DFT results

Formula	Symmetry	System	Functional	Remark	Result	lab value
CrMoF<sub>6</sub>	R-3, No. 148	-	r2SCAN	-	formation energy -2.83 eV/atom	-
Mg4ZrTiFe2Rh8	I4/mmm	-	PBEsol	-	net magnetic moment 0.53 μB/atom	-
Fe<sub>3</sub>Pt<sub>2</sub>Ni	C2/m, No. 12	-	r2SCAN	-	formation energy -0.20 eV/atom	-
CsKPdSi<sub>2</sub>	P-6m2, No. 187	-	HSE06	-	calculated band gap 0.99 eV	-
B19 TiAu	-	uniaxial [010] strain of +1.5%, laterally clamped	LDA (VWN)	-	net magnetic moment 0.26 μB/atom	-
NaFeF3	Cmcm	-1% uniaxial strain along [010]	LDA	-	density of states within about 0.2 eV of the Fermi level 0.730 states/eV per atom; spin polarisation near the Fermi level -100 %; largest spin moment on one atom 3.592 μB; energy relative to the unstrained cell 0.383 meV/atom; uniaxial stress, positive in tension -0.656 GPa	NaFeF3 (Pnma): ordered moment = 4.25 μB (for Fe, at 2 K, by neutron diffraction, on a powder)
C<sub>25</sub>H<sub>23</sub>NS	C2, No. 5	-	PBEsol+D3(BJ)	doubtful: it includes the strain energy of another functional's geometry	formation energy -0.02 eV/atom	-
K2MnGeF6	R-3	spins up-up-down	HSE06	-	largest spin moment on one atom 4.624 μB	-
RhGe<sub>4</sub>	P3<sub>1</sub>21, No. 152	-	r2SCAN	doubtful: the average over energy may be far from the value at the Fermi level itself, and can even change the other way	density of states within about 0.4 eV of the Fermi level 0.233 states/eV per atom	-
NaLiZrF<sub>6</sub>	P312, No. 149	-	PET-OMat-S (machine-learned potential)	-	volume 13.0 Å³/atom	-
B2 CoGa	Pm-3m	+1.2% uniaxial strain along [001]	BLYP	-	density of states within about 0.2 eV of the Fermi level 0.761 states/eV per atom; mean Fermi velocity 2.519 10⁵ m/s; energy relative to the unstrained cell -0.075 meV/atom; uniaxial stress, positive in tension 0.069 GPa	-
HgZn<sub>6</sub>Se<sub>7</sub>	R3m, No. 160	-	HSE06	-	elastic constant C13 36.28 GPa; elastic constant C33 112.1 GPa; elastic constant C44 23.31 GPa; Poisson's ratio (Hill average) 0.307; longitudinal speed of sound in a polycrystal 4.098 km/s; transverse speed of sound in a polycrystal 2.162 km/s	-